Simulation summary

## Sn₅GeSi₁₀ in P2, #3
LDA results
cell volume per atom: 24.0 Å^3/atom

## KTlCl₂ in P3̄m1, #164
PBEsol results
cell volume per atom: 30.9 Å^3/atom

## hcp Cu, at 3 GPa
PBE results
cell volume per atom: 11.6 Å^3/atom
measured: Cu (Fm-3m) at ambient pressure: volume = 11.58 Å³/atom (diffraction)

## Fe₇Pt₈Ni in Cmmm, #65
EAM (force field) results
cell volume per atom: 12.8 Å^3/atom

## BaGa₂As₂ in P2₁/c, #14, (001) in-plane biaxial strain of +1.2%
PET-OMat-S (machine-learned potential) results
cell volume per atom: 27.3 Å^3/atom
measured: unstrained BaGa2As2 (P21/c): volume = 25.62 Å³/atom (200 K, diffraction)

## LaCoO₂S in Pmm2, #25
CHGNet 0.3.0 (machine-learned potential) results
remark: doubtful: it relaxed to a cell whose proportions differ from the given one's by over 8%
cell volume per atom: 16.1 Å^3/atom

## Hf₂CN in P4/mmm, #123
PET-MAD-S 1.6 (machine-learned potential) results
cell volume per atom: 12.1 Å^3/atom

## Na₂FeF₅ in C2/c, #15
PBE+U results
cell volume per atom: 14.0 Å^3/atom

## Cd₂STe in R3m, #160
PET-MAD-S 1.6+D3(BJ) (machine-learned potential) results
cell volume per atom: 29.4 Å^3/atom

## antifluorite Mg₂Ge, at 2 GPa
r2SCAN results
cell volume per atom: 20.7 Å^3/atom

## Ga3AlPSb3 in Cm
WC results
cell volume per atom: 26.9 Å^3/atom

## Ni₄MgGe in P6̄m2, #187, at 10 GPa
PBEsol results
cell volume per atom: 11.1 Å^3/atom

## Ba₃ZrSn₂O₉ in P4/mmm, #123
PBEsol results
cell volume per atom: 14.3 Å^3/atom

## Ga₅AlAs₆ in P3m1, #156
GFN1-xTB (tight binding) results
cell volume per atom: 23.6 Å^3/atom

## Fe₃NiP₄ in Pm, #6
SevenNet-l3i5 (machine-learned potential) results
cell volume per atom: 11.5 Å^3/atom

## In7PAs6 in R3
PET-MAD-S 1.6 (machine-learned potential) results
cell volume per atom: 28.0 Å^3/atom

## GeSiO4 in C2
MACE-MPA-0 (machine-learned potential) results
cell volume per atom: 16.5 Å^3/atom

## Hf₂ZrTiO₈ in Cmmm, #65, (010) in-plane biaxial strain of +1.2%
PET-OMat-S (machine-learned potential) results
cell volume per atom: 12.5 Å^3/atom

## Mn₂Fe₃Pt₄Ni₃ in Amm2, #38, [001] axis strained uniaxially by -1.5%
PBE results
cell volume per atom: 13.3 Å^3/atom

## CuBiSCl₂ in Cmcm, #63, [100] axis strained uniaxially by -2%
LDA results
cell volume per atom: 20.3 Å^3/atom
measured: unstrained CuBiSCl2 (Cmcm): volume = 21.81 Å³/atom (diffraction)

## BiSb in P2₁/m, #11
LDA results
cell volume per atom: 32.2 Å^3/atom

## cubic perovskite SrTiO₃, (001) in-plane biaxial strain of +2%
rigid-ion Morse (force field) results
cell volume per atom: 12.3 Å^3/atom
measured: unstrained SrTiO3 (Pm-3m): volume = 11.91 Å³/atom (diffraction)

## MnBi in P6₃/mmc, #194
AM05 results
cell volume per atom: 21.7 Å^3/atom

## Co₃PdSi₄ in R3, #146, [0001] axis strained uniaxially by +0.5%
GFN1-xTB (tight binding) results
cell volume per atom: 12.3 Å^3/atom

## β-MgPd3 in Pm-3m
PBE results
cell volume per atom: 15.6 Å^3/atom

## Hf3Nb3C4 in P3m1
r2SCAN results
cell volume per atom: 14.1 Å^3/atom

## filled skutterudite LaCo₄P₁₂
PBE results
cell volume per atom: 14.1 Å^3/atom

## Au2Bi in P63/mmc, at 1 GPa
PBE+D3 results
cell volume per atom: 21.6 Å^3/atom
measured: Au2Bi (Fd-3m) at ambient pressure: volume = 20.87 Å³/atom (diffraction)

## zinc-blende GaN, at 3 GPa
r2SCAN results
cell volume per atom: 11.3 Å^3/atom
measured: GaN (P63mc) at ambient pressure: volume = 11.52 Å³/atom (diffraction)

## Sn₂GeSiO₈ in Cmm2, #35, (010) in-plane biaxial strain of -1.5%
MACE-MPA-0 (machine-learned potential) results
cell volume per atom: 10.4 Å^3/atom

## RuSb₄ in P1̄, #2
PET-OMAD-S (machine-learned potential) results
cell volume per atom: 25.1 Å^3/atom

## MnGa in P2₁3, #198
PBEsol results
cell volume per atom: 13.0 Å^3/atom